Sc2GaN3 in I4/mmm, on the lattice of Sc2AlN3
functional: TPSS
electron effective mass m*: 0.23 m_0

hexagonal diamond elemental silicon in P63/mmc, #194
functional: GGA-PBEsol
single-crystal elastic constant C33: 211.3 GPa
single-crystal elastic constant C44: 47.33 GPa
ν (Hill average): 0.234
Vickers hardness HV from an empirical formula: 9.162 GPa
aggregate compressional wave velocity VP: 8.663 km s⁻¹
transverse wave speed cT in a polycrystalline solid: 5.103 km s⁻¹
experiment: Si (Fd-3m): Poisson's ratio 0.279, microindentation hardness 11.27 GPa, transverse speed of sound 5.33 km/s; Si (diamond structure, Fd-3m): longitudinal speed of sound 8433 m/s

rock salt potassium bromide
functional: GGA-PBE
V/N: 37.8 Å^3/atom
experiment: volume 35.94 Å³/atom (diffraction)

BeMoO4 in F-43m
functional: DFT-LDA
V/N: 19.0 Å^3/atom

body-centered cubic metallic lead
functional: DFT-LDA
density of states N(E) averaged over approximately EF ± 0.2 eV: 0.563 states/eV per atom
⟨vF⟩: 13.84 10⁵ m/s

MoW2RuC4 in Pmm2, #25
functional: SevenNet-0 (machine-learned potential)
lowest zone-center optical phonon frequency (negative if imaginary): 53.69 cm-1

ThCr2Si2-type LaCo2Si2 in I4/mmm
functional: optB88-vdW
theoretical energy gap: 0.00 eV

B1 magnesium sulphide, (001) biaxial strain, ε = +2%
functional: RPBE
direction-averaged hole mass mh (harmonic mean): 0.506 m_0
energy relative to the unstrained structure: 5.965 meV atom⁻¹
direction-averaged in-plane stress σip (positive for tension): 2.530 GPa

CdHgS2 in P-4m2
functional: GLLB-SC
direction-averaged hole mass mh (harmonic mean): 0.233 m_0

boron monophosphide in P-6m2, #187
functional: PET-OMat-S (machine-learned potential)
formation energy from the elements: 0.90 eV per atom
experiment: BP (F-43m): formation enthalpy -115 kJ/mol (give or take 0.024, from β-rhombohedral boron and white phosphorus, at 298 K, by fluorine combustion calorimetry)

C15 ZrZn2 in Fd-3m
functional: PET-OMat-S (machine-learned potential)
formation energy from the elements: -0.30 eV per atom
experiment: formation enthalpy -148 kJ/mol (298 K)

half-Heusler hafnium nickel stannide
functional: WC
theoretical energy gap: 0.40 eV
experiment: band gap 0.49 eV (roughly, above 200 K, from the activation of conduction, on a single crystal)

cubic Na3SbSe4 in I-43m, +0.5% biaxial strain in the (001) plane
functional: GGA-PBEsol
remark: without LO-TO splitting
highest Γ-point phonon frequency: 248 cm-1

Ta2MoN3 in P-62m
functional: GGA-PBEsol
remark: without LO-TO splitting
highest Γ-point phonon frequency: 700 cm-1

ZnMgO2 in R-3m, #166
functional: GGA-PBEsol
V/N: 9.5 Å^3/atom

rock salt tantalum monocarbide in Fm-3m, #225, (001) biaxial strain, ε = -0.8%
functional: PET-OMAD-S (machine-learned potential)
remark: without LO-TO splitting
highest Γ-point phonon frequency: 590 cm-1

AlBN2 in Pmc21
functional: PET-OMat-S (machine-learned potential)
alloy formation enthalpy from the P63mc parent compounds AlN and BN: 247.8 meV atom⁻¹

SnSi3 in R3m, #160
functional: PET-OMAD-S (machine-learned potential)
remark: without LO-TO splitting
highest Γ-point phonon frequency: 453 cm-1

Au in Fm-3m
functional: BLYP
density of states N(E) averaged over approximately EF ± 0.2 eV: 0.295 states/eV per atom
⟨vF⟩: 13.64 10⁵ m/s
directionally averaged bare plasma frequency: 8.595 eV
orientation-averaged ρλ product: 9.156 10⁻¹⁶ Ω m²
experiment: plasma energy 8.9 eV (Drude fit with constant interband permittivity)

L12 Pd3Cu
functional: MEAM (force field)
V/N: 13.8 Å^3/atom

Zr2HfC2N in P3m1, #156
functional: PET-OMAD-S (machine-learned potential)
V/N: 12.3 Å^3/atom

AlGaP2 in P-4m2, #115
functional: GGA-PBEsol
single-crystal elastic constant C13: 63.13 GPa
single-crystal elastic constant C33: 131.1 GPa
single-crystal elastic constant C44: 62.87 GPa
ν (Hill average): 0.259
Vickers hardness HV from an empirical formula: 7.430 GPa
aggregate compressional wave velocity VP: 6.829 km s⁻¹

InZr2N in P63/mmc, #194
functional: GGA-PBEsol
theoretical energy gap: 0.00 eV

bct Sn in I4/mmm
functional: GGA-PBE
orientation-averaged ρλ product: 6.442 10⁻¹⁶ Ω m²
resistivity–mean free path product in the basal plane: 6.260 10⁻¹⁶ Ω m²
ρλ figure of merit for c-axis transport: 6.840 10⁻¹⁶ Ω m²
ν (Hill average): 0.426
aggregate compressional wave velocity VP: 2.808 km s⁻¹
transverse wave speed cT in a polycrystalline solid: 1.008 km s⁻¹
experiment: Sn (I41/amd): Poisson's ratio 0.34 (polycrystal, rolled), longitudinal speed of sound 3300 m/s (293 K), transverse speed of sound 1.7 km/s

Ru2YSi2 in I4/mmm, #139
functional: PET-OMAD-S (machine-learned potential)
remark: without LO-TO splitting
highest Γ-point phonon frequency: 393 cm-1

VNbN2 in P-6m2, #187
functional: r²SCAN
density of states N(E) averaged over approximately EF ± 0.2 eV: 0.254 states/eV per atom
⟨vF⟩: 3.314 10⁵ m/s
directionally averaged bare plasma frequency: 2.881 eV
in-plane Drude plasma frequency: 2.786 eV
free-carrier plasma energy in the c direction: 3.064 eV
orientation-averaged ρλ product: 21.83 10⁻¹⁶ Ω m²

CdFe2V in Fm-3m, #225
functional: DFT-LDA
theoretical energy gap: 0.00 eV

NbHfC2 in P-3m1, #164
functional: r²SCAN
V/N: 12.5 Å^3/atom

auricupride (Cu3Au)
functional: PBE+SOC
density of states N(E) averaged over approximately EF ± 0.2 eV: 0.259 states/eV per atom
⟨vF⟩: 8.378 10⁵ m/s

A15 Ta3Si
functional: SCAN
remark: doubtful: it includes the strain energy of another functional's geometry
formation energy from the elements: -0.27 eV per atom
experiment: Ta3Si (P42/n): formation enthalpy -154 kJ/mol (298 K)

epsilon-zirconium(II) hydride in I4/mmm, #139, P = 4 GPa
functional: r²SCAN
V/N: 8.9 Å^3/atom
experiment: ZrH2 (I4/mmm) at ambient pressure: volume 9.09 Å³/atom (diffraction)

MoPt in Pmma
functional: vdW-DF
V/N: 15.9 Å^3/atom